Task: estimate the r2SCAN+D3(BJ) result for a sheet of BiSbSeTe2 (P21/m) (2 layers).
Answer: electron affinity 4.4 eV

Q: What does rSCAN give for a sheet of Y2Te2S?
A: The electron affinity is 5.1 eV.

Task: estimate the DFT-PBE result for the (11-20) surface plane of IPZn2 (P3m1, No. 156) (8.1 Å thick film).
Answer: electron affinity 3.4 eV

Q: What does DFT-PBEsol give for the (010) surface plane of ordered Sn0.5Ge0.5Te (Cm, No. 8) (6.4 Å thick film)?
A: The electron affinity is 4.3 eV.

Task: estimate the PBE+D3(BJ) result for the (11-20) surface plane of BiGaInSb (R3m, No. 160) (9.1 Å thick film).
Answer: electron affinity 3.9 eV

Q: What does RPBE give for a 2D form of SSbScTe2 (remark: doubtful)?
A: The electron affinity is 3.2 eV.

Task: estimate the DFT-PBE result for the (11-20) surface plane of As2CdSrZn (P3m1, No. 156) (4.3 Å thick film).
Answer: electron affinity 3.2 eV

Q: What does DFT-PBEsol give for the (11-20) surface of Cd2AsBr (P3m1) (4.2 Å film)?
A: The electron affinity is 4.2 eV.

Q: What does DFT-r2SCAN give for the (010) surface plane of ordered Hf0.5Ti0.5S2 (Cmmm, No. 65) (8.4 Å thick film)?
A: The electron affinity is 5.9 eV.

Q: What does DFT-PBE give for the (11-20) surface plane of AlGaO3 (R3c, No. 161) (7.3 Å thick film)?
A: The electron affinity is 4.8 eV.

Q: What does rev-vdW-DF2 give for the (110) surface plane of NaCl-type SeSr (13.2 Å thick film)?
A: The electron affinity is 2.6 eV.
In the lab, SeSr (Fm-3m) shows an electron affinity of 1.77 eV (temperature dependence of conductivity and thermionic emission).

Task: estimate the DFT (LDA) result for the (11-20) surface plane of ordered AlAs0.5Sb0.5 (R3m, No. 160) (8.4 Å thick film).
Answer: electron affinity 4.3 eV

Task: estimate the PBE+D3(BJ) result for a sheet of Hf3SSe5 (Cm) (3 layers).
Answer: electron affinity 5.1 eV

Q: What does PBE+D3(BJ) give for a sheet of monoclinic GaTe (C2/m) (2 layers)?
A: The electron affinity is 3.7 eV.

Q: What does DFT-r2SCAN give for the (110) surface plane of Sb2SnZn (I-42d, No. 122) (4.4 Å thick film)?
A: The electron affinity is 4.3 eV.

Q: What does HSE06@PBE give for a sheet of InGaSe2 (P3m1) (1 layer) (remark: doubtful)?
A: The electron affinity is 4.0 eV.

Task: estimate the r2SCAN+D3(BJ) result for the (110) surface of chalcopyrite CuInS2 (I-42d) (7.9 Å film).
Answer: electron affinity 4.4 eV
Experiment gives CuInS2 (chalcopyrite, I-42d) an electron affinity of 4.04 eV.

Task: estimate the DFT-PBE result for the (100) surface of In2SeS (Pmn21) (6.1 Å film).
Answer: electron affinity 4.6 eV

Task: estimate the HSE06@PBE result for the (001) surface of alpha-PbF2 (Pnma) (11.5 Å film).
Answer: electron affinity 1.7 eV

Task: estimate the PW91 result for the (110) surface plane of zinc-blende Si0.5Ge0.5 (9.9 Å film with H-terminated surfaces).
Answer: electron affinity 3.4 eV

Q: What does rev-vdW-DF2 give for a 2D form of AlGe2SbSe5 (P3m1, No. 156) (1L nanosheet) (remark: doubtful)?
A: The electron affinity is 4.2 eV.

Q: What does DFT-PBEsol give for the (001) surface plane of AlLiO2 (P41212, No. 92) (7.8 Å thick film)?
A: The electron affinity is 2.5 eV.

Task: estimate the HSE06@PBE result for a 2D form of ordered SnTe0.25S0.75Se (P3m1, No. 156) (N = 2 layers).
Answer: electron affinity 5.1 eV

Task: estimate the PBEsol+D3 result for the (11-20) surface of Cd2PI (P3m1) (6.5 Å film).
Answer: electron affinity 3.9 eV

Q: What does DFT-r2SCAN give for the (100) surface of Pb3STe2 (I4/mmm) (4.5 Å film)?
A: The electron affinity is 3.5 eV.

Q: What does LAK give for the (11-20) surface of GaAlAsSb (P3m1) (6.2 Å film)?
A: The electron affinity is 4.5 eV.

Task: estimate the DFT-PBE result for a 2D form of ordered GeS0.5Se0.5 (P21/m, No. 11) (N = 4 layers).
Answer: electron affinity 3.6 eV

Task: estimate the PBE+D3(BJ) result for the (110) surface plane of zinc-blende Sn0.5Ge0.5 (10.8 Å film with H-terminated surfaces).
Answer: electron affinity 4.0 eV

Q: What does vdW-DF-cx give for the (100) surface plane of t-HfO2 (3.6 Å thick film)?
A: The electron affinity is 2.3 eV.
Experimentally, HfO2 (phase not stated) has an electron affinity of 2.7 eV.

Q: What does PBEsol0 give for the (010) surface plane of O8PbSn3 (Cmmm, No. 65) (6.9 Å thick film)?
A: The electron affinity is 6.9 eV.

Task: estimate the r2SCAN+D3(BJ) result for a sheet of ZrSeS2 (Pm) (1 layer) (remark: doubtful).
Answer: electron affinity 4.7 eV

Q: What does WC give for the (100) surface plane of ordered Hf0.5Ti0.5O2 (C2/m, No. 12) (10.1 Å thick film)?
A: The electron affinity is 3.5 eV.